Computed values

In2AlAs3 (space group P3m1), (11-20) surface, 8.4 Å film | HSE06@PBE | calculated direct band gap 1.745 eV
Pd5Pt3GeSi7 (space group Pm) | SCAN (remark: doubtful: it includes the strain energy of another functional's geometry) | heat of formation -0.66 eV/atom
(10-10)-oriented HfZr2N3 surface (space group No. 164), d_slab = 5.5 Å | PET-OMAD-S (machine-learned potential) | surface energy per unit area 2.85 J m-2
(0001)-oriented corundum vanadium sesquioxide surface (space group No. 167), d_slab = 4.7 Å | optB88-vdW | electronic density of states near the Fermi level (within about 0.2 eV) 0.655 states/eV per atom | near-E_F spin polarization 87.59 % | largest local magnetic moment (spin contribution) 2.126 μB
(110)-oriented VCoSi surface (space group No. 216), d_slab = 3.8 Å | DFT-LDA | work function φ 4.64 eV
calcium molybdate (CaMoO4) (space group No. 88) | HSE06 hybrid DFT | calculated E_gap 4.86 eV; vs experimental value: band gap 4.76 eV (single crystal, optical absorption edge)
In6Ga6P9Sb2As (space group No. 6) | HSEsol (remark: doubtful: it includes the strain energy of another functional's geometry) | excess enthalpy over a mechanical mixture of Pmm2 In2Ga2P3As and Pmm2 In2Ga2P3Sb 1.889 meV per atom
Zr2TiSe6, neutral Ti-site vacancy (VTi) in a sheet, 36-atom supercell | DFT-LDA | work function φ 6.29 eV
SiGe (space group P-3m1) | DFT (PBE) | heat of formation 0.04 eV/atom
Cu2WP2Cl2 (space group Fmm2), sheet, 3 layers | SevenNet-0+D3(BJ) (machine-learned potential) | energy of cleavage 0.46 J m-2
(110)-oriented zinc-blende gallium nitride surface, d_slab = 6.4 Å | HSE06@PBE | CBM depth below vacuum 4.02 eV; vs experimental value: GaN (wurtzite, P63mc): electron affinity 4.1 eV (298 K)
SnGe2 (space group No. 156), neutral Ge-on-Sn antisite (GeSn) (site 2 of 2), 24-atom supercell | r2SCAN meta-GGA | average outward breathing displacement of the defect's nearest neighbours -0.120 Å | largest atomic shift in the host crystal 0.155 Å
perovskite MgGeO3 (space group Pnma), (100) surface, 10.3 Å film | PBEsol+D3(BJ) | CBM depth below vacuum 4.26 eV
Na2Li2TeSe (space group No. 160) | DFT (PBEsol) | lattice parameter a 4.723 Å | unit-cell parameter c 23.06 Å | ρ 2.980 g/cm3 | average nearest-neighbour interatomic distance 2.818 Å | minimum atomic pair distance r_min 2.743 Å
Ta2NbSi6 (space group No. 21) | PET-OMat-S (machine-learned potential) | atomic volume 14.7 Å³/atom
InGaSSe (space group No. 160) | PBE+D3(BJ) | directional harmonic mean hole mass ⟨1/m_h*⟩⁻¹ 0.249 m_0